{"formula": "rhombohedral cadmium oxide (CdO)", "sg": "#160", "experiment": "CdO (Fm-3m): formation enthalpy = -261.1 kJ/mol", "xc": "revTPSS", "formation energy from the elements [eV/atom]": -0.93}
{"formula": "tetragonal Ca-Sc-Pt-Zn compound CaScPt2Zn", "sg": "#119", "xc": "PBEsol", "average volume per atom [Å^3/atom]": 19.7}
{"formula": "Cu2AgB", "sg": "R3m", "xc": "PBEsol", "average volume per atom [Å^3/atom]": 11.7}
{"formula": "trigonal scandium gallium copper oxide (ScGaCu2O4)", "sg": "#164", "case": "periodic 1/1 multilayer", "xc": "PET-MAD-S 1.6 (machine-learned potential)", "average volume per atom [Å^3/atom]": 11.8}
{"formula": "orthorhombic copper tin telluride (Cu2SnTe3)", "sg": "#44", "xc": "rev-vdW-DF2", "electronic density of states near the Fermi level (within about 0.2 eV) [states/eV per atom]": 0.236}
{"formula": "ZrInSeS", "sg": "R3m", "xc": "HSE06", "formation energy from the elements [eV/atom]": -1.17}
{"formula": "SbAlNP", "sg": "P2221", "case": "on the lattice of GaAlNP", "xc": "r2SCAN", "average nearest-neighbour interatomic distance [Å]": 2.025, "mean bond length between the Sb site and its 4 nearest neighbours [Å]": 2.353}
{"formula": "Hf2ZrVN4", "sg": "Pmmm", "xc": "MACE-MPA-0 (machine-learned potential)", "remark": "without LO-TO splitting", "ω_max(Γ) [cm^-1]": 504}
{"formula": "trigonal mercury bismuth phosphide (HgBiP)", "sg": "#156", "case": "in the HgSbP lattice", "xc": "LDA", "theoretical VBM–CBM gap [eV]": 0.00}
{"formula": "hexagonal diamond Sn", "experiment": "Sn (β (white, body-centred tetragonal), I41/amd): density = 7.29 g/cm³", "xc": "r2SCAN", "a-axis lattice constant [Å]": 4.628, "lattice parameter c [Å]": 7.625, "mass per unit volume [g/cc]": 5.575, "average nearest-neighbour interatomic distance [Å]": 2.839, "mean nearest-neighbour (NN) distance of tin for a coordination number of 4 [Å]": 2.842}
{"formula": "half-Heusler TiPtSn", "xc": "PBEsol on HSE06 bands with spin–orbit coupling", "hole mobility μh at 300 K (averaged over directions) [cm²/Vs]": 58.97}
{"formula": "tetragonal V-Ga compound V2Ga", "sg": "#139", "xc": "PET-OMAD-S (machine-learned potential)", "formation energy from the elements [eV/atom]": -0.20}
{"formula": "trigonal europium manganese antimonide (EuMn2Sb2)", "sg": "#156", "experiment": "EuMn2Sb2 (P-3m1): volume = 27.71 Å³/atom (diffraction)", "xc": "MACE-MPA-0 (machine-learned potential)", "average volume per atom [Å^3/atom]": 27.6}
{"formula": "orthorhombic zirconium ruthenium silicide (Zr2RuSi2)", "sg": "#71", "case": "ε_[001] = +0.5%, uniaxial", "xc": "r2SCAN", "electronic density of states near the Fermi level (within about 0.2 eV) [states/eV per atom]": 0.517, "E_strained − E_unstrained [meV per atom]": 0.380, "uniaxial stress (tension positive) [GPa]": 1.420}
{"formula": "Pt2Ge2TeS", "sg": "P21", "xc": "PET-OMAD-S (machine-learned potential)", "lowest zone-centre optic mode frequency (negative when imaginary) [cm^-1]": 84.47}
{"formula": "NaCl-type LiH", "experiment": "shear modulus = 35.9 GPa (polycrystal, 298 K, 6Li isotope, ultrasound), Young's modulus = 78.1 GPa (polycrystal, 298 K, 6Li isotope, ultrasound), C11 = 63.6 GPa (single crystal, ultrasonic sound velocity), C12 = 15 GPa (single crystal, ultrasonic), C44 = 46.2 GPa (NaCl type, single crystal, 298 K, 7Li isotope, ultrasonic), Poisson's ratio = 0.086 (polycrystal, 298 K, 7Li isotope, ultrasound)", "xc": "PET-OMAD-S (machine-learned potential)", "Voigt–Reuss–Hill shear modulus [GPa]": 37.60, "modulus of elasticity (Hill average) [GPa]": 84.48, "stiffness matrix element C11 [GPa]": 87.06, "stiffness matrix element C12 [GPa]": 12.53, "stiffness matrix element C44 [GPa]": 37.84, "Poisson's ratio νH in the Hill approximation": 0.123}